DFT results

Q: What does DFT (r2SCAN) give for Ti$_{2}$InC MAX phase?
A: The theoretical band-gap energy is 0.00 eV.
Measurements on it find a band gap of 0 eV (a metal, no gap).

Task: estimate the PBE+rVV10L result for a free-standing 2D crystal of WSeTe (R3m) (4-layer) (remark: doubtful: so small a gap may close between the k-points).
Answer: theoretical band-gap energy 0.05 eV

Q: What does DFT-PBEsol give for the (11-20) surface of hexagonal-diamond Ge (P63/mmc) (10.0 Å film, hydrogen-capped)?
A: The theoretical band-gap energy is 1.02 eV.

Q: What does HSE06@PBE give for Ga2Al3Sb5 (C2)?
A: The theoretical band-gap energy is 1.45 eV.

Task: estimate the PBEsol+D3(BJ) result for a free-standing 2D crystal of GeAsSe (Pnna) (1L).
Answer: theoretical band-gap energy 1.87 eV

Q: What does DFT-PBEsol give for a (10-10)-oriented film of NiCu$_{2}$Al$_{3}$ (slab thickness ca. 7 Å, Miller indices {211} in the underlying cubic lattice, Co substitution at the outermost Al positions)?
A: The theoretical band-gap energy is 0.00 eV.

Q: What does DFT-PBE give for TiMoCoAu (P4mm)?
A: The theoretical band-gap energy is 0.00 eV.

Task: estimate the WC result for SnGeO4 (Cmmm).
Answer: theoretical band-gap energy 0.68 eV

Task: estimate the DFT-PBEsol result for CaZrAl$_{2}$Pb$_{2}$ (100) (I4mm) (film thickness 6.4 Å).
Answer: theoretical band-gap energy 0.00 eV

Q: What does WC give for Ge$_{2}$N$_{2}$O (Cmc2$_{1}$)?
A: The theoretical band-gap energy is 2.37 eV.

Task: estimate the PBE+D3 result for ordered Sn$_{0.5}$Ge$_{0.5}$S$_{1.25}$Se$_{0.75}$ (Cm).
Answer: theoretical band-gap energy 0.00 eV

Task: estimate the GLLB-SC result for a free-standing 2D crystal of Si$_{3}$H (P-3m1) (2-layer).
Answer: theoretical band-gap energy 1.50 eV

Task: estimate the HSE06@PBE result for ZnSeO$_{4}$ (P2/c).
Answer: theoretical band-gap energy 1.99 eV

Task: estimate the HSE06@PBE result for Si$_{3}$GeSn$_{2}$ (Imm2).
Answer: theoretical band-gap energy 0.75 eV

Q: What does HSE03 give for cubic SrHfO$_{3}$ (Pm-3m)?
A: The theoretical band-gap energy is 5.04 eV.
In experiments on SrHfO3 (Pm-3m), the band gap is 6.1 eV (cubic perovskite).

Q: What does DFT-PBEsol give for Hf$_{2}$ZrN$_{4}$ (Fd-3m)?
A: The theoretical band-gap energy is 0.67 eV.

Q: What does HSE06@PBE give for Al$_{2}$O$_{3}$ (11-20) (R3m) (film thickness 6.0 Å)?
A: The theoretical band-gap energy is 5.85 eV.
In experiments on bulk Al2O3 (corundum (alpha), R-3c), the optical gap is 8.8 eV (300 K, optical spectroscopy).

Q: What does hybrid DFT (HSE06) give for a free-standing 2D crystal of ordered In$_{0.75}$Ga$_{0.25}$Se$_{0.75}$Te$_{0.125}$S$_{0.125}$?
A: The theoretical band-gap energy is 2.27 eV.

Q: What does DFT (LDA) give for ZrTaSnS6 (Cm)?
A: The theoretical band-gap energy is 0.00 eV.

Q: What does HSE06@PBE give for Zn$_{2}$PI (11-20) (R3m) (film thickness 8.1 Å)?
A: The theoretical band-gap energy is 2.86 eV.

Task: estimate the DFT (r2SCAN) result for Pb$_{2}$FeTaO$_{6}$ (P4/mmm) (remark: not the ground state).
Answer: theoretical band-gap energy 0.00 eV

Task: estimate the HSEsol result for ordered Si$_{0.5}$Ge$_{0.25}$Sn$_{0.25}$ (11-20) (P3m1) (hydrogen-terminated film, 6.2 Å thick).
Answer: theoretical band-gap energy 2.66 eV

Task: estimate the hybrid DFT (HSE06) result for the (11-20) surface of Al4P2AsSb (R3m) (6.1 Å film).
Answer: theoretical band-gap energy 0.74 eV

Task: estimate the RPBE result for ZrSi$_{2}$ (Fddd).
Answer: theoretical band-gap energy 0.00 eV
Measurements on ZrSi2 (Cmcm) find a band gap of 0 eV (metallic, no gap).